C10H4Br4N2 (Cc): calculated and measured properties

### Volume
| source | value | notes |
|---|---|---|
| r2SCAN+D3(BJ) | 15.18 Å³/atom | calculated |
| r2SCAN+rVV10 | 14.9 Å³/atom | calculated |
| r2SCAN+D3(BJ)-ATM | 15.36 Å³/atom | calculated |
| rVV10 | 14.9 Å³/atom | calculated |
| PET-MAD-S 1.6+D3(BJ) (machine-learned potential) | 15.1 Å³/atom | calculated |
| lab | 15.21 Å³/atom | 110 K, diffraction |